formula & space group & case & theory & remark & result & experiment \\
\hline
pyrite-type zinc disulfide & - & - & RPBE & - & a-axis length 6.080 Å & a = 5.954 Å \\
B1 rubidium iodide & - & - & r2SCAN+rVV10 & - & electronic part of the relative permittivity (ε$_{el}$) 2.72 & electronic permittivity 2.6 (square of refractive index) \\
Ga$_2$Sn$_2$S$_5$ & Pna2$_1$, No. 33 & - & HSE06+D3 & - & calculated energy band gap 2.06 eV & Ga2Sn2S5 (orthorhombic): band gap 2.02 eV \\
alpha-beryllium dihydride & - & - & AM05 & - & isotropic shear modulus 26.5 GPa; isotropic Young's modulus 57.8 GPa; Poisson's ratio of a randomly oriented polycrystal 0.0905; stiffness matrix element C11 44.7 GPa; stiffness matrix element C12 -0.5 GPa; stiffness matrix element C13 1.1 GPa & - \\
sodium magnesium trifluoride & Pnma, No. 62 & - & HSEsol & - & a-axis length 5.454 Å; lattice constant b 7.593 Å; c-axis lattice parameter 5.301 Å & a = 5.482, b = 7.644, c = 5.338 Å (150 K, diffraction, on the paper's own axes) \\
zircon-type terbium orthovanadate & - & - & r²SCAN & 4f levels left out & calculated smallest valence-to-conduction band separation at the same k-point 3.34 eV & - \\
orthorhombic stannous selenide & Pnma, No. 62 & structure relaxed with r2SCAN+rVV10 & HSE06 with spin-orbit coupling & - & calculated energy band gap 1.01 eV & band gap 0.9 eV (orthorhombic) \\
europous fluoride & Fm$\bar{3}$m, No. 225 & - & GGA-PBE & without LO-TO splitting & highest phonon wavenumber at q = 0 (without LO–TO splitting) 266 1/cm & - \\
ZrTe3O8 & Ia-3 & - & LDA & - & ΔH$_f$ -1.92 eV atom⁻¹ & - \\
Rb$_2$Cu$_2$TiS$_4$ & P4$_2$/mcm, No. 132 & - & rVV10 & - & atomic volume 23.2 Å3/atom & volume 22.95 Å³/atom (153 K, diffraction) \\
malayaite (CaSnSiO$_5$) & - & - & PBE0 & - & a-axis length 6.717 Å; lattice constant b 8.883 Å; c-axis lattice parameter 7.192 Å; lattice parameter β 113.69 deg & a = 6.668 Å (X-ray diffraction, on the paper's own axes) \\
α-lithium iodate & - & using the r²SCAN-relaxed structure & r2SCAN with independent particles and HSE06's gap, where absorption reaches 1 per μm & by direct transitions alone, 0.08 eV above the indirect gap & calculated optical gap 5.33 eV & band gap 4.43 eV (experimental indirect gap at room temperature) \\
brownmillerite dicalcium ferrite & - & - & BLYP & - & a-axis length 5.554 Å; lattice constant b 14.954 Å; c-axis lattice parameter 5.620 Å & a = 5.425, b = 14.784, c = 5.593 Å (300 K, diffraction, on the paper's own axes) \\
full-Heusler Co$_2$FeGa & - & - & PET-OMat (a learned potential that was trained on PBE), at its own relaxed structure and not DFT's & - & ΔH$_f$ -0.22 eV atom⁻¹ & formation enthalpy -103 kJ/mol (give or take 0.027, at 298 K, by direct synthesis calorimetry) \\
molybdenum(II) iodide & Cmce, No. 64 & - & AM05 & it relaxed far from the starting structure & calculated energy band gap 1.76 eV & - \\
spinel silver orthomolybdate & - & - & HSEsol & the highest of several & zone-center LO phonon frequency 906 1/cm & - \\
K$_3$Cr$_2$P$_3$S$_{12}$ & P2$_1$/c, No. 14 & - & r2SCAN+rVV10 & - & ΔH$_f$ -0.89 eV atom⁻¹ & - \\
o-Fe$_7$C$_3$ & Pnma, No. 62 & - & LDA & - & atomic volume 8.3 Å3/atom & volume 9.31 Å³/atom (diffraction) \\
Pb$_2$NbO$_2$(SeO$_3$)$_2$Cl & P2$_1$, No. 4 & - & GGA-PBEsol & - & a-axis length 8.572 Å; lattice constant b 5.405 Å; c-axis lattice parameter 10.717 Å; lattice parameter β 111.95 deg & - \\
LB4 & I4$_1$cd, No. 110 & - & r²SCAN & of the electrons alone, at long wavelengths & real part of the refractive index 1.58; optical birefringence 0.0526 & refractive index 1.612 (at 589 nm, middle principal value), size of the birefringence 0.055 (at 1014 nm) \\
Sc5Si3 & P63/mcm & - & PBE0 & - & atomic volume 19.5 Å3/atom & - \\
antifluorite dirubidium sulfide & Fm$\bar{3}$m, No. 225 & - & GGA-PBE & - & ΔH$_f$ -1.01 eV atom⁻¹ & formation enthalpy -362 kJ/mol (298 K, thermochemical tables) \\
C15 LaRu$_2$ & Fd$\bar{3}$m, No. 227 & - & PBE0 & - & net magnetization 0.00 μ_B/atom & - \\
B2 ZrRu & - & - & revTPSS & - & atomic volume 17.0 Å3/atom & volume 17.21 Å³/atom (diffraction) \\
KH & Fm-3m & - & PET-MAD (a learned potential that was trained on r2SCAN), at its own relaxed structure and not DFT's & - & atomic volume 22.4 Å3/atom & volume 23.15 Å³/atom (diffraction) \\
CaCu5-type lanthanum pentanickel & P6/mmm, No. 191 & - & HSE06 & - & atomic volume 14.7 Å3/atom & volume 14.46 Å³/atom (diffraction) \\
defect chalcopyrite cadmium indium telluride & I$\bar{4}$, No. 82 & - & AM05 & - & ΔH$_f$ -0.35 eV atom⁻¹ & - \\
CsCeCdSe3 & Cmcm & - & r2SCAN+D3 & - & atomic volume 33.0 Å3/atom & volume 32.91 Å³/atom (153 K, diffraction) \\
lithium trihydrogen selenite & Pc, No. 7 & - & BEEF-vdW & - & ΔH$_f$ -1.01 eV atom⁻¹ & formation enthalpy -1.1847 eV/atom (single crystal, 298.15 K, solution calorimetry) \\
KEuSiS$_4$ & P2$_1$, No. 4 & - & vdW-DF2 & - & a-axis length 6.776 Å; lattice constant b 6.831 Å; c-axis lattice parameter 8.638 Å; lattice parameter β 107.46 deg & - \\
Gd-211 & Pnma, No. 62 & - & PBE+D3 & - & ΔH$_f$ -2.71 eV atom⁻¹ & - \\
YAl2 & Fd-3m & - & HSE06+D3 & - & stiffness matrix element C33 210 GPa; stiffness matrix element C44 71.3 GPa; stiffness matrix element C66 71.3 GPa & - \\